First-principles data

| Compound | Space group | System | experiment | Theory | Remark | Result |
|---|---|---|---|---|---|---|
| Mo4S7Se | P3m1 | neutral S on the Se site, 48-atom supercell | - | PBE+D3(BJ) | - | calculated max. energy gap near EF 0.672 eV; calculated E_gap (HOMO-LUMO) 0.672 eV |
| CsRbFCl(1 1 0) surface | P4mm | 12.6 Å thick film | - | PBE | - | calculated bandgap 4.63 eV |
| Hg2Zn3S5(11-20) surface | R3m | 3.9 Å thick film | - | HSEsol | - | electron affinity (EA) 3.52 eV |
| HfZrO4 | Pmmn | (010) surface, 7.1 Å film | - | HSE06@PBE | - | calculated bandgap 5.41 eV |
| Li2Sb2SeS3 | Pm | - | - | HSE06 | doubtful: it includes the strain energy of another functional's geometry | alloy formation enthalpy from the P21/m parent compounds LiSbS2 and LiSbSe2 -1.510 meV per atom |
| InAlAsSb | P2221 | - | - | PBE | - | volume per atom 29.6 Å³/atom |
| W3MoS7Se | P3m1 | neutral Se vacancy, 48-atom cell, from the pure elements | - | MACE-MPA-0 (machine-learned potential) | doubtful: it includes the strain energy of another functional's geometry | E_f 1.83 eV |
| zirconium (Zr) | Fm-3m | - | - | PBE | - | DOS within ~0.2 eV of EF 1.519 states/eV per atom; ⟨vF⟩ 4.773 10⁵ m/s |
| MoWS4 | Cm | sheet, 1 layer | bulk MoWS4 (alloy, P63/mmc): smallest direct gap = 1.85 eV (photoluminescence) | HSE06@PBE | - | calculated smallest direct gap 2.372 eV |
| vanadium tribromide (VBr3) | R-3 | two-dimensional structure, 2-layer-thick film | - | rev-vdW-DF2 | - | ⟨dNN⟩ 2.528 Å; thickness between the outermost atoms 9.017 Å; average interlayer spacing 6.096 Å |
| MoSiC2(11-20) surface | P6_3mc | 4.7 Å thick film | - | rev-vdW-DF2 | - | DOS within ~0.2 eV of EF 0.330 states/eV per atom |
| SnSi5GeC5 | Pm | - | - | r2SCAN | - | E_form 0.18 eV atom⁻¹ |
| Pt2SnSi | Pmn21 | - | - | r2SCAN | - | calculated bandgap 0.00 eV |
| SnGe2Si2 | Cm | - | - | r2SCAN | - | lattice constant a 21.23 Å; b 4.042 Å; c 5.724 Å; volumetric mass density 4.493 g/cc; ⟨dNN⟩ 2.443 Å; β (conventional cell) 105.5 deg |
| LaIrSi3 | I4mm | - | - | PBE | - | DOS within ~0.2 eV of EF 0.331 states/eV per atom |
| Hf4PtCd | C2/m | (100) surface, 16.9 Å film | - | r2SCAN | doubtful: it includes the strain energy of another functional's geometry | surface energy σ 2.78 J/m^2 |
| HfZrTa2Te8 | P2/m | - | - | PBE+D3(BJ) | - | DOS within ~0.4 eV of EF 0.469 states/eV per atom |
| Ti2Ni2SiGe | Pmn21 | - | - | RPBE | - | DOS within ~0.4 eV of EF 0.560 states/eV per atom |
| Hf2TaNbC4 | C2/m | neutral Hf vacancy (site 3 of 3), 32-atom supercell, elemental reference states | - | r²SCAN+rVV10 | - | E_f 6.73 eV |
| MgAu2Al | P6_3/mmc | neutral Mg interstitial, 32-atom supercell, elemental reference states | - | PBE | doubtful | E_f 0.55 eV |
| Li2Zn2AsP | P-4m2 | - | - | SCAN | - | electron effective mass 0.29 mₑ |
| Mg2ZnO3 | Immm | neutral Zn vacancy, under +1.5% of biaxial strain in the (001) plane ({110} on the underlying cubic axes), 30-atom cell | - | HSE06 | - | calculated max. energy gap near EF 4.293 eV; calculated E_gap (HOMO-LUMO) 0.317 eV; net spin magnetization integrated over the cell 2 μ_B; maximum spin magnetic moment on a single atom 0.294 μ_B |
| CaIn2Si2 | P4mm | Pb substituting for In (site 1 of 2), 25% Pb | - | LDA | - | DOS within ~0.4 eV of EF 0.227 states/eV per atom |
| InScNP | R3m | - | - | PBEsol | - | lattice constant a 3.762 Å; c 18.83 Å; volumetric mass density 4.421 g/cc; ⟨dNN⟩ 2.261 Å; shortest interatomic distance d_min 2.193 Å |
| zinc blende SiGe | F-43m | Si-site In, substituted fraction x = 1/27 | Si0.5Ge0.5 (alloy, amorphous): optical gap = 1.43 eV (film, hydrogenated a-Si,Ge:H, about 50 at.% Ge, magnetron sputtered, Tauc plot) | HSE06 | - | calculated max. energy gap near EF 0.828 eV; net spin magnetization integrated over the cell 1 μ_B; maximum spin magnetic moment on a single atom 0.066 μ_B |
| SiGe3N4O2 | P1 | - | - | LAK | - | calculated max. energy gap near EF 3.800 eV; calculated E_gap (HOMO-LUMO) 3.800 eV |
| ZrTiSi4(1 1 0) surface | F222 | 8.6 Å thick film | - | LDA | - | DOS within ~0.2 eV of EF 0.653 states/eV per atom |
| Al4Te2SeS | - | two-dimensional structure | - | PBE0@PBE | - | calculated bandgap 3.07 eV |
| BaSrBi | Imm2 | - | - | PET-MAD-S 1.6+D3(BJ) (machine-learned potential) | - | volume per atom 41.0 Å³/atom |
| In2TeSe | R3m | - | - | MACE-MPA-0+D3(BJ) (machine-learned potential) | - | E_form -0.37 eV atom⁻¹ |
| WMoS2Te2 | P-6m2 | S-site P, substituted fraction x = 1/8 | - | HSE03 | - | calculated E_gap (HOMO-LUMO) 0.000 eV |
| calcium difluoride (CaF2) | Fm-3m | F-site Cl, substituted fraction x = 1/32 | undoped CaF2 (Fm-3m): band gap = 11.8 eV | r²SCAN0+D4 | - | calculated max. energy gap near EF 9.255 eV; calculated E_gap (HOMO-LUMO) 9.255 eV |